Formula  Space group  System  measured  Functional  Result
BiZn  Pbca  -  -  DFT-PBEsol  unit-cell parameter a 6.370 angstrom; b 7.923 angstrom; unit cell dimension c 8.278 angstrom; density ρ 8.724 g/cm^3; average nearest-neighbor distance 2.680 angstrom; minimum interatomic distance 2.635 angstrom
CuAuNa6O4  Cmmm  -  -  DFT-PBE  unit-cell parameter a 13.47 angstrom; b 13.86 angstrom; unit cell dimension c 4.628 angstrom; density ρ 3.556 g/cm^3; average nearest-neighbor distance 2.118 angstrom; avg. distance from Cu to its 2 NNs 1.810 angstrom
Cu2Sb-type AlMnGe  -  -  a = 3.914, c = 5.933 Å (Cu2Sb type)  DFT-PBEsol  unit-cell parameter a 3.860 angstrom; unit cell dimension c 5.826 angstrom
Os4Al13  C2/m  -  -  DFT-PBE  unit-cell parameter a 17.72 angstrom; b 4.241 angstrom; unit cell dimension c 7.815 angstrom; conventional unit cell angle β 115.8 deg
MoSeS  P-3m1  Te-on-Se substitution (site 2 of 2), substituted fraction x = 1/12  -  r2SCAN+D3(BJ)  unit-cell parameter a 3.241 angstrom; unit cell dimension c 25.50 angstrom; mean distance between the dopant and its 3 nearest neighbours 2.687 angstrom; relative change in mean atomic volume 1.096 %
GaAgSeTe  P3m1  -  -  DFT-PBEsol  unit-cell parameter a 3.839 angstrom; unit cell dimension c 6.868 angstrom; density ρ 7.277 g/cm^3; average nearest-neighbor distance 2.753 angstrom; minimum interatomic distance 2.670 angstrom
zinc blende Si0.5Ge0.5  -  -  -  DFT-PBEsol  unit-cell parameter a 5.540 angstrom; density ρ 3.935 g/cm^3; average nearest-neighbor distance 2.399 angstrom; avg. distance from Ge to its 4 NNs 2.399 angstrom
Hf5CN4  I4/m  -  -  DFT-PBEsol  unit-cell parameter a 7.145 angstrom; unit cell dimension c 4.506 angstrom
Hf2ZrS5Se  P3m1  V substituting for Hf (next to 3 S and 3 Se), 12.5% V  -  r2SCAN+D3(BJ)  unit-cell parameter a 3.635 angstrom; unit cell dimension c 17.72 angstrom; mean distance between the dopant and its 6 nearest neighbours 2.506 angstrom; relative change in mean atomic volume -1.322 %
Mg3Ni20B6  Fm-3m  -  a = 10.569 Å (diffraction)  DFT-PBEsol  unit-cell parameter a 10.45 angstrom
cubic PdSe2  -  Ir-on-Pd substitution, substituted fraction x = 1/8  -  DFT-PBE  unit-cell parameter a 6.249 angstrom; mean distance between the dopant and its 6 nearest neighbours 2.530 angstrom; relative change in mean atomic volume -0.903 %
B3As2Sb  P3m1  Si-on-As substitution (site 1 of 2), substituted fraction x = 1/8  -  DFT-r2SCAN  unit-cell parameter a 3.488 angstrom; unit cell dimension c 8.595 angstrom; mean distance between the dopant and its 4 nearest neighbours 2.062 angstrom; relative change in mean atomic volume -0.675 %